At the HSE06@PBE level, the (0001) face of Mg2Pt3O8 (R-3m, #166) (slab thickness = 14.5 Å) shows a computed direct band gap of 3.063 eV. According to HSE06@PBE, a freestanding sheet of Ga4TeSeS2 (Cm, #8) (1L) has a computed direct band gap of 2.177 eV. At the HSE06@PBE level, WSSe (Cm) shows a computed direct band gap of 1.896 eV. As measured, WSSe (alloy, P63/mmc) has an optical gap of 1.77 eV (1 layer, micro-photoluminescence peak). According to GLLB-SC, a freestanding sheet of ordered W0.5Mo0.5S2 (Pm, #6) (2-layer-thick film) has a computed direct band gap of 2.162 eV. Experimentally, bulk W0.5Mo0.5S2 (alloy, P63/mmc) has a smallest direct gap of 1.86 eV (300 K, A exciton transition energy, exciton binding not added). At the DFT-LDA level, ordered Si0.5Ge0.5 (C2/m, #12) shows a computed direct band gap of 0.731 eV. According to vdW-DF-cx, a freestanding sheet of ScGe2SbSe5 (P3m1, #156) (1L) has a computed direct band gap of 0.848 eV. At the HSE06@PBE level, Ga3PAs2 (Imm2, #44) shows a computed direct band gap of 1.333 eV. At the DFT-LDA level, a freestanding sheet of BaSnPCl (R3m, #160) (2-layer-thick film) (remark: doubtful: the gap is so narrow that the bands may be crossed or inverted) shows a computed direct band gap of 0.116 eV. According to HSE, the (110) face of magnesium monoxide (Fm-3m, #225) (slab thickness = 9.0 Å) has a computed direct band gap of 3.420 eV. Experiment gives bulk MgO (magnesia, Fm-3m) a band gap of 7.8 eV. At the optB88-vdW level, BiInSe2Te (R3m, #160) shows a computed direct band gap of 1.128 eV. At the GGA-PBE level, the (010) surface of Ga2GeSiO7 (Cm) (4.1 Å film) shows a computed direct band gap of 0.586 eV. According to HSE06@PBE, a (101) film of ZrO2 (about 15 Å thick) has a computed direct band gap of 5.822 eV. At the HSE level, a freestanding sheet of SnBiSbTe4 (R3m, #160) (2-layer-thick film) shows a computed direct band gap of 0.693 eV. At the HSE06@PBE level, the (110) surface of Sr2InPO6 (Fm-3m) (5.4 Å film) shows a computed direct band gap of 3.501 eV. At the HSE06@PBE level, the (11-20) face of CdZnSSe (P3m1, #156) (slab thickness = 8.2 Å) shows a computed direct band gap of 2.657 eV. In experiments on Cd0.5Zn0.5S0.5Se0.5 (wurtzite, P63mc), the band gap is 2.45 eV (film, 300 K, optical transmission). According to HSE, the (11-20) face of Al2NP (P3m1, #156) (slab thickness = 6.9 Å) has a computed direct band gap of 2.418 eV. At the HSE06@PBE level, a freestanding sheet of ordered In0.5Ga0.5Se (R3m, #160) (3-layer-thick film) shows a computed direct band gap of 1.405 eV. According to WC, the (11-20) surface of GaAl2P3 (P3m1) (7.8 Å film) has a computed direct band gap of 1.477 eV. At the HSE level, palladium(IV) fluoride (I41md, #109) shows a computed direct band gap of 2.862 eV. At the PBE+D4 level, the (010) face of barium disulfide (C2/c, #15) (slab thickness = 7.2 Å) shows a computed direct band gap of 1.188 eV. According to HSE06@PBE, a freestanding sheet of BiSbSeTe2 (C2/m, #12) (1L) has a computed direct band gap of 1.469 eV. At the HSE06@PBE level, potassium iodide (Fm-3m, #225) shows a computed direct band gap of 4.934 eV. In the lab, it shows a band gap of 6.2 eV (B1 (NaCl-type)). According to HSE06@PBE, ordered In0.5Ga0.5S (R3m, #160) has a computed direct band gap of 1.627 eV. According to PBE0@PBE, the (100) surface of MgZnF4 (Cmmm) (6.7 Å film) has a computed direct band gap of 7.553 eV. According to GGA-PBEsol, a freestanding sheet of MoSSe (P-3m1, #164) (2-layer-thick film) has a computed direct band gap of 1.640 eV. At the HSE06@PBE level, Te5Se (P2, #3) shows a computed direct band gap of 0.720 eV. At the GGA-PBE level, a (11-20) film of YAlO3 (about 11 Å thick, with Se for the outermost O) shows a computed direct band gap of 2.768 eV. According to DFT-LDA, ditantalum pentoxide (Pmmn, #59) has a computed direct band gap of 2.848 eV. Measurements on Ta2O5 (Amm2) find a band gap of 4.0 eV (powder, diffuse reflectance). At the WC level, Ga2AlAsSb2 (Imm2, #44) shows a computed direct band gap of 0.235 eV. According to GGA-PBEsol, the (11-20) face of PbSnSe2 (R-3m, #166) (slab thickness = 4.3 Å) has a computed direct band gap of 1.358 eV. According to rev-vdW-DF2, AgBiOCl2 (Cmcm) has a computed direct band gap of 1.130 eV. At the GGA-PBEsol level, the (11-20) face of bismuth arsenide (R3m, #160) (slab thickness = 8.4 Å) (remark: doubtful: the gap is so narrow that the bands may be crossed or inverted) shows a computed direct band gap of 0.422 eV.